Calculations on CsCdAuS2 in Cmme (on the r2SCAN+rVV10 structure) with G0W0 from HSE06 yield a computed minimum direct band gap of 4.10 eV.
With B3LYP, we obtain for Li2TiGeO5 in P4/nmm a computed minimum direct band gap of 6.00 eV.
In experiments on CaZnOS (P63mc), the optical gap is 4.5 eV (the peak of the host exciton's band, not its onset, at 10 K, by luminescence excitation spectroscopy, on a powder). With r²SCAN+rVV10, we obtain for CaZnOS in P63mc a computed minimum direct band gap of 3.39 eV.
Calculations on Cd4P2I3 in #61 with r²SCAN0 yield a computed minimum direct band gap of 3.30 eV.
Experimentally, Tl6SI4 (P4/mnc) has a band gap of 2.04 eV (direct). Calculations on Tl6SI4 in #128 (geometry from r2SCAN plus rVV10 nonlocal correlation) with evGW0 yield a computed minimum direct band gap of 2.71 eV.
In experiments on CuInTe2 (I-42d), the band gap is 1.0 eV. Calculations on chalcopyrite copper indium telluride with HSE06+D3 yield a computed minimum direct band gap of 1.21 eV.
Measurements on AuTeI (P21/c) find an optical gap of 0.9 eV (approximate value, spectral reflectance). With G0W0 from r²SCAN, plus r²SCAN's shift by spin-orbit coupling, we obtain for AuTeI in #14 (geometry from r2SCAN plus rVV10 nonlocal correlation) a computed minimum direct band gap of 1.45 eV.
With DD-RSH-CAM with spin-orbit coupling, we obtain for CsTa3O6(SeO3)2 in #164 (r2SCAN-optimized structure) a computed minimum direct band gap of 5.72 eV.
In the lab, CdP4 (P21/c) shows a band gap of 0.91 eV. With RPBE, we obtain for cadmium tetraphosphide in #14 a computed minimum direct band gap of 0.87 eV.
In the lab, UO2 (Fm-3m) shows a band gap of 2.0 eV (fluorite). Calculations on fluorite urania with r²SCAN+rVV10 yield a computed minimum direct band gap of 0.44 eV.
Experimentally, Ba2NiWO6 (Fm-3m) has a band gap of 3.2 eV (powder, UV-visible diffuse reflectance). With PBE+U, we obtain for barium nickel tungstate in #225 a computed minimum direct band gap of 3.32 eV.
With rVV10, we obtain for wurtzite-derived beryllium silicon nitride a computed minimum direct band gap of 5.44 eV.
With revPBE+D3, we obtain for beta-strontium cyanamide a computed minimum direct band gap of 4.39 eV.
As measured, LuPO4 (I41/amd) has an optical gap of 8.6 eV (host exciton creation energy). Calculations on xenotime-type lutetium orthophosphate with HSEsol yield a computed minimum direct band gap of 8.07 eV.
Calculations on Hg3AsS4Cl in P63mc with revPBE+D3 yield a computed minimum direct band gap of 1.87 eV.
As measured, Ag2In2GeSe6 (Cc) has a band gap of 1.55 eV (300 K, optical absorption edge). With PBE0, we obtain for Ag2In2GeSe6 in #9 a computed minimum direct band gap of 2.13 eV.
In the lab, SrO (Fm-3m) shows a smallest direct gap of 5.79 eV (NaCl type, single crystal, 2 K, direct gap at X point). With r²SCAN0, we obtain for rock-salt strontia (r2SCAN-optimized structure) a computed minimum direct band gap of 5.95 eV.
In experiments on Bi4GeTe7 (P-3m1), the band gap is 0.17 eV (layered, alternating Bi2Te3 quintuple and GeBi2Te4 septuple layers, PbBi4Te7 type, single crystal, 23 K, ARPES). Calculations on Bi4GeTe7 in #164 with BLYP (remark: it relaxed far from the starting structure) yield a computed minimum direct band gap of 1.07 eV.
With r²SCAN0, we obtain for KBaB5O9 in P21/c a computed minimum direct band gap of 7.83 eV.
In the lab, Sc2O3 (Ia-3) shows a band gap of 6.0 eV (cubic). With G0W0 from HSE06, we obtain for cubic scandia (r2SCAN-optimized structure) a computed minimum direct band gap of 7.01 eV.
Calculations on Sr2SnS3F2 in #62 with HSE06 hybrid DFT yield a computed minimum direct band gap of 3.28 eV.
Calculations on spinel zinc thiochromite with MS2 yield a computed minimum direct band gap of 1.56 eV.
With CAM-B3LYP, we obtain for CdI2-type cobalt iodide (r2SCAN+U+rVV10 relaxed structure) a computed minimum direct band gap of 5.49 eV.
With r²SCANh, we obtain for pyrochlore Sn2Ta2O7 a computed minimum direct band gap of 2.40 eV.